DFT results

| compound | symmetry | case | measured | method | remark | high-frequency dielectric constant ε_∞ |
|---|---|---|---|---|---|---|
| BGO (bismuth germanate) | - | - | electronic permittivity 4.33 (at room temperature, by infrared reflectivity, on a single crystal) | HSEsol | - | 3.97 |
| rock-salt rubidium chloride | - | on the r2SCAN+rVV10 structure | electronic permittivity 2.2 (NaCl type, infrared reflectivity oscillator fit) | HSE06 | on the structure from r²SCAN+rVV10 | 2.25 |
| galena (PbS) | Fm-3m | on the r2SCAN+rVV10 structure | electronic permittivity 18.4 (rock-salt) | r²SCAN+rVV10 with independent particles and G0W0's gap | - | 13.3 |
| cubic calcium fluoride | No. 225 | - | electronic permittivity 2.05 (fluorite, 300 K, FT-IR reflectivity and transmittance with Lorentz fit) | PBEsol | - | 2.32 |